Mg₃Cd₂Zn₃S₈ (space group Pm, No. 6), point defect Mg_Cd (q = 0) (site 2 of 2), 32 atoms/cell; r²SCAN; calculated max. energy gap near E_F: 2.602 eV; calculated HOMO-LUMO gap: 2.602 eV
FeVO₄ (space group I-4m2, No. 119), point defect Sn_V, site fraction 1/4; HSE06; calculated max. energy gap near E_F: 2.737 eV; calculated HOMO-LUMO gap: 0.232 eV; total magnetic moment per cell: 1 μ_B; max. atomic spin moment m_s: 4.068 μ_B [lab value: undoped FeVO4 (P-1): optical gap = 2.1 eV]
SrSiO3 (space group Pm-3m), Hf substituting for Sr, 1 in 8; HSE06 (remark: doubtful: the moment doesn't fit the electron count, so bands are partly filled on this k-mesh); calculated max. energy gap near E_F: 2.896 eV; calculated HOMO-LUMO gap: 0.000 eV; total magnetic moment per cell: 1 μ_B; max. atomic spin moment m_s: 0.045 μ_B
CdAl2S3Se (space group P1), neutral Cd-on-Al antisite (site 1 of 2), 35-atom cell; vdW-DF-C09; calculated max. energy gap near E_F: 2.392 eV; calculated HOMO-LUMO gap: 0.000 eV
wolframite-type MgWO4 (space group P2/c); HSE06; calculated max. energy gap near E_F: 4.958 eV; calculated HOMO-LUMO gap: 4.958 eV [lab value: band gap = 4.06 eV (wolframite, direct, optical absorption)]
gamma-GaSe, point defect Pt_Ga (site 1 of 2), site fraction 1/14; HSE06+D3(BJ) (remark: doubtful); calculated max. energy gap near E_F: 0.545 eV [lab value: undoped GaSe (R3m): band gap = 2.01 eV (295 K, photoluminescence peak)]
Hf₄TiS₄Se₆ (space group P3m1, No. 156), point defect Seᵢ (q = 0), 45 atoms/cell; GW (G0W0 from r2SCAN); calculated max. energy gap near E_F: 0.734 eV; calculated HOMO-LUMO gap: 0.734 eV
ZrTaN₃ (space group Pnma, No. 62), point defect Ru_Ta, site fraction 1/8; PBEsol0; calculated max. energy gap near E_F: 1.048 eV; calculated HOMO-LUMO gap: 1.048 eV; total magnetic moment per cell: 1 μ_B; max. atomic spin moment m_s: 0.582 μ_B